## rhombohedral nickel oxide (NiO) [R-3m], +1.5% uniaxial strain along [1-100], other dimensions held
RS-DDH results
maximum spin magnetic moment on a single atom: 1.588 μ_B
expt.: unstrained NiO (rhombohedral, R-3m): ordered moment 2 μB (for Ni, neutron diffraction)

## triclinic C22H8S6 [P-1], at 0.5 GPa
EV93 results
computed band-gap energy: 0.96 eV

## Ag2PdO2 [Immm], +1% biaxial strain in the (010) plane
HSE06 results
computed band-gap energy: 1.12 eV

## trigonal LaHfBiO6 (lanthanum hafnium bismuth oxide) [P312]
mTASK results
remark: doubtful: the run may have ended in a false, metastable or unconverged electronic or spin state
hole conductivity effective mass (directional harmonic mean): 2.121 m₀

## monoclinic TiNb4N5 (titanium niobium nitride) [C2/m]
PET-OMat-S (machine-learned potential) results
remark: without LO-TO splitting
top zone-centre optical mode: 619 1/cm

## GeSe [P63/mmc]
r2SCAN results
mean atomic volume: 22.6 Å^3/atom
expt.: GeSe (Pnma): volume 22.91 Å³/atom (diffraction)

## Ba2BiCl [R-3m]
SCAN+rVV10 results
hole conductivity effective mass (directional harmonic mean): 0.514 m₀

## Nb4MoGa [P4/mcc], on the lattice of Hf4MoGa
HSE06 results
computed band-gap energy: 0.00 eV

## ilmenite-type cadmium titanate, at 6 GPa
PBEsol results
mean atomic volume: 11.4 Å^3/atom
expt.: CdTiO3 (R-3) at ambient pressure: volume 11.85 Å³/atom (diffraction)

## tetragonal tantalum arsenide (TaAs) [I41md], -2% uniaxial strain along [100]
PET-OMat-S (machine-learned potential) results
mean atomic volume: 17.5 Å^3/atom

## orthorhombic Sc2ZnS (scandium zinc sulfide) [Cmcm]
PBEsol results
formation energy: -1.17 eV per atom

## Zr2Ta3Cr [R-3m], +2.4% uniaxial strain along [1-100]
r2SCAN results
computed band-gap energy: 0.00 eV

## rhombohedral RbYIn2I6 (rubidium yttrium indium iodide) [R3]
SevenNet-l3i5 (machine-learned potential) results
remark: doubtful: it relaxed to a cell whose proportions differ from the given one's by over 8%; without LO-TO splitting
top zone-centre optical mode: 137 1/cm

## tetragonal HgK2SiTe4 [I-42m]
HSE06 results
a-axis lattice constant: 8.666 angstrom
cell length c: 7.272 angstrom
crystal density: 4.970 g/cc
average nearest-neighbor distance: 2.845 angstrom

## tetragonal intermetallic V2Ir3Zn [P4/mmm]
r2SCAN results
N(E) within ~0.2 eV of EF: 0.855 states/eV per atom

## rhombohedral SrNiF6 (strontium nickel fluoride) [R-3]
r2SCAN results
mean atomic volume: 13.3 Å^3/atom
expt.: SrNiF6 (R-3m): volume 12.02 Å³/atom (diffraction)

## monoclinic intermetallic Fe5Al [C2/m], spins ferromagnetic
LDA results
N(E) within ~0.2 eV of EF: 0.903 states/eV per atom
spin polarisation in the vicinity of the Fermi level: 27.68 %
maximum spin magnetic moment on a single atom: 2.026 μ_B

## BeCu2GeS4 [I-4], -1.5% biaxial strain in the (001) plane
evGW@r2SCAN results
computed band-gap energy: 2.51 eV

## triclinic AlBCu2S4 [P1]
PBEsol results
formation energy: -0.56 eV per atom

## ScInTe3 [Cmc21], -4.5% uniaxial strain along [100]
rev-vdW-DF2 results
strain energy per atom: 11.37 meV/atom
tension-positive uniaxial stress: -2.486 GPa

## trigonal Fe2Ga2O5 (iron gallium oxide) [P-3m1], spins alternating (11-20) planes
r2SCAN results
N(E) within ~0.4 eV of EF: 0.256 states/eV per atom
maximum spin magnetic moment on a single atom: 3.614 μ_B

## rhombohedral S5SeTi3 [R3]
GFN1-xTB (tight binding) results
remark: doubtful: it relaxed to a cell whose proportions differ from the given one's by over 8%
min. optical phonon freq. at Γ (imag. as negative): 86.96 1/cm

## MnGa2 [I4/mmm]
PBEsol+DMFT results
highest long-lived on-site d-electron moment in the paramagnetic (PM) phase: 1.307 μ_B
highest instantaneous on-site magnetic moment of the d electrons: 2.311 μ_B
quasiparticle mass enhancement: 2.548

## Ba2FeH6 [Fm-3m]
HSE06 results
lowest photon energy hν with α ≥ 10 μm⁻¹: 5.107 eV
reflectivity at 589 nm: 11.46 %
n at 589 nm: 2.024
imaginary refractive index (589 nm): 0.000
n at 193 nm: 2.496
imaginary refractive index (193 nm): 0.951